GGA-PBEsol gives VB (I41/amd, #141) (pressure: 10 GPa) a volume of 8.6 Å³/atom. In experiments on VB (Cmcm) at ambient pressure, the volume is 9.43 Å³/atom (diffraction). GGA-PBEsol predicts that NaZr3O6 (Cm) has a volume of 12.7 Å³/atom. EAM (force field) gives TaWCo3Al3 (Pmm2, #25) a volume of 14.5 Å³/atom. MACE-MPA-0 (machine-learned potential) predicts that AgGaOS (P21/c, #14) has a volume of 19.4 Å³/atom. PET-MAD-S 1.6 (machine-learned potential) gives Cs4TlSb3 (Pmm2, #25) a volume of 48.2 Å³/atom. r2SCAN+rVV10 predicts that ZrPtSe2Te2 (Cm, #8) has a volume of 26.2 Å³/atom. HSE predicts that RuRhCo2Al4 (I4/mmm, #139) (under biaxial strain of +1.5% in the (001) plane) has a volume of 12.4 Å³/atom. SevenNet-0 (machine-learned potential) gives Sb5AlN3As3 (P3m1) a volume of 23.3 Å³/atom. GGA-PBEsol predicts that Ir4Ni5 (I4/mmm) has a volume of 12.4 Å³/atom. MACE-MPA-0 (machine-learned potential) gives BaAl2ZrO6 (I-42m) a volume of 11.2 Å³/atom. r²SCAN predicts that ordered Al0.5Ga0.5 (Pm-3m, #221) has a volume of 16.9 Å³/atom. WC gives Sr2BiSbO4BrCl (Pm, #6) (pressure: 8 GPa) a volume of 18.9 Å³/atom. rVV10 predicts that C13H10N4Te5 (C2) has a volume of 14.8 Å³/atom. GGA-PBEsol predicts that Pb2TiO4 (I4/mmm) has a volume of 13.8 Å³/atom. HSE predicts that Fe3Pt2Ni (P3m1) has a volume of 13.5 Å³/atom. GGA-PBEsol predicts that Hf3Ge2 (P4/mbm, #127) (under biaxial strain of -2.4% in the (001) plane) has a volume of 17.9 Å³/atom.